r2SCAN+rVV10 predicts that monoclinic Sc2Si2O7 (P21/c) has an atomic volume of 11.5 Å^3/atom. Measurements on Sc2Si2O7 (C2/m) find a volume of 11.47 Å³/atom (diffraction). r2SCAN+rVV10 predicts that the (100) surface of orthorhombic La2Zn5Al (Amm2) has a surface energy of 1.32 J/m². G0W0@r2SCAN (with r2SCAN's spin-orbit coupling added) predicts that Ba2YBiO6 (R-3) has a theoretical min. direct gap (G0W0, incl. SOC) of 4.34 eV and a smallest vertical gap minus band gap by single-shot GW including spin-orbit effects of 0.00 eV. DFT (r2SCAN) gives orthorhombic CsCdInTe3 (Cmcm) a mass per unit volume of 5.47 g cm⁻³, a ΔE vs. competing phases of 109 meV/atom and a cohesive energy of 2.54 eV/atom. In experiments on CsCdInTe3 (monoclinic, C2/c), the density is 5.195 g/cm³. DFT (r2SCAN) gives the (20-25) surface of rhombohedral Nb3N2 (R-3c) a surface energy of 2.65 J/m². r2SCAN+rVV10 gives MnP-type PtGe (Pnma) a K0 of 169 GPa. r2SCAN+rVV10 predicts that NiBi2 (C2/m) has a K0 of 53 GPa. r2SCAN+U ΔSCF, scaled to measurement gives trigonal Ba3Si6O9N4 (P3) a predicted lowest Ce³⁺ 4f → 5d excitation energy of 3.94 eV. r2SCAN+rVV10 gives the (210) surface of cubic perovskite BaMoO3 a work function φ of 2.43 eV. r2SCAN+D4 gives SiTeS (P21/c) a K0 of 13 GPa. r2SCAN+rVV10 predicts that triclinic Co3Ta4Se12 (P-1) (remark: the magnetic order is undecided) has a net magnetic moment μ of 0.05 μB per atom. a search for surface states (r2SCAN+rVV10) predicts that CdZn4Se5 (R3m) (remark: may differ on a face or cut of like energy) has a theoretical extent of unoccupied surface states into the band gap of 0.00 eV, a theoretical extension of filled surface states into the gap from the valence band edge of 0.00 eV and a theoretical portion of the bandgap spanned by surface states of 0.00 eV. HSEsol gives monoclinic BiScO4 (P2/c) a theoretical bandgap of 2.89 eV. DFT (r2SCAN) gives cubic Sc2N (Fd-3m) an enthalpy of formation of -1.42 eV/atom. DFT (r2SCAN) gives ZrVAl (I4/mmm) a mass per unit volume of 5.17 g cm⁻³, a cohesive energy of 4.92 eV/atom and a density of states at the Fermi energy of 0.49 per eV per atom. DFT (r2SCAN) predicts that Aurivillius-phase CaBi2Nb2O9 has a K0 of 76 GPa.